Calculated properties

HSE06 predicts that an alpha-magnesium hydride(001) slab (P42/mnm, No. 136) (d_slab = 18.0 Å) has an E_vac − E_VBM of 6.14 eV.
PBE gives an InCuSeS(010) slab (Cc, No. 9) (d_slab = 4.0 Å) an E_vac − E_VBM of 5.32 eV.
WC predicts that the (010) surface of TiPdSi2 (Pmc21) (4.8 Å film) has an E_vac − E_VBM of 4.64 eV.
PBE predicts that the (11-20) surface of 2H-CuInO2 (P63/mmc) (6.6 Å film) has an E_vac − E_VBM of 4.48 eV.
PBE+D3(BJ) gives an ultrathin sheet of tungsten disulfide (P63/mmc, No. 194) (2 monolayers) an E_vac − E_VBM of 5.25 eV. Experimentally, WS2 (R3m) has an ionisation energy of 5.74 eV (film, 1 layer).
LDA gives an ultrathin sheet of PbSiAsSb (R3m, No. 160) (1 ML) (remark: doubtful) an E_vac − E_VBM of 4.98 eV.
PBE gives the (11-20) surface of NaSnP (P63mc) (5.8 Å film) an E_vac − E_VBM of 4.20 eV.
revPBE+D3 predicts that a wurtzite gallium phosphide(10-10) slab (d_slab = 6.7 Å) has an E_vac − E_VBM of 5.23 eV. Measurements on GaP (F-43m) find an ionisation energy of 6.01 eV.
PBE0@PBE predicts that the (010) surface of Ga3PAsSb (Cm) (8.2 Å film) has an E_vac − E_VBM of 5.64 eV.
PBE0@PBE predicts that a PdLaKO3(100) slab (C2/m, No. 12) (d_slab = 6.5 Å) has an E_vac − E_VBM of 4.59 eV.
PBE predicts that a PtKCsCl3Br3(11-20) slab (R3m, No. 160) (d_slab = 3.7 Å) has an E_vac − E_VBM of 6.50 eV.
PBE+D4 predicts that a hexagonal indium nitride(11-20) slab (d_slab = 3.5 Å) has an E_vac − E_VBM of 5.45 eV.
PBE+D3(BJ) predicts that an ultrathin sheet of PtSnZr2S8 (C2/m, No. 12) (1 ML) has an E_vac − E_VBM of 6.32 eV.
r2SCAN gives a Zn4CdS5(11-20) slab (R3m, No. 160) (d_slab = 7.7 Å) an E_vac − E_VBM of 6.31 eV.
PBEsol gives a slab model of the (010) surface of AlIn2ScN4 (approximately 8 Å thick, indexed in the ordered unit cell, with P on the outermost N sites) an E_vac − E_VBM of 5.60 eV.
revTPSS gives a neutral Se monovacancy (V_{Se}) (next to 3 Bi and 3 Sb) in a sheet of BiSbSe3 (simulation box of 35 atoms) (remark: doubtful) an E_vac − E_VBM of 5.44 eV.
HSE06@PBE gives an AlGaAs2(010) slab (Cm, No. 8) (d_slab = 4.0 Å) an E_vac − E_VBM of 6.04 eV.
PBE+D3(BJ) gives an ultrathin sheet of arsenic tritelluride (C2/m, No. 12) (3 monolayers) an E_vac − E_VBM of 4.74 eV.
PBEsol gives an ultrathin sheet of BiSbTe3 (+0.8% in-plane biaxial strain) an E_vac − E_VBM of 5.18 eV.
PBEsol predicts that a (11-20) film of Ga2AlP2Sb (about 8 Å thick (on the ordered crystal's own axes), with Bi for the outermost Sb) has an E_vac − E_VBM of 4.82 eV.
PBE+D3(BJ) gives an ultrathin sheet of SnGeSb4Te8 (Cm, No. 8) (1 ML) (remark: doubtful) an E_vac − E_VBM of 4.95 eV.
LDA predicts that an ultrathin sheet of Sn2GeSe6 (P-31m, No. 162) (3 monolayers) has an E_vac − E_VBM of 6.00 eV.
LDA predicts that an ultrathin sheet of Pt3SSe5 (Cm, No. 8) (2 monolayers) (remark: doubtful) has an E_vac − E_VBM of 4.94 eV.
WC gives a GaIn2As2Sb(010) slab (Imm2, No. 44) (d_slab = 19.3 Å) an E_vac − E_VBM of 4.55 eV.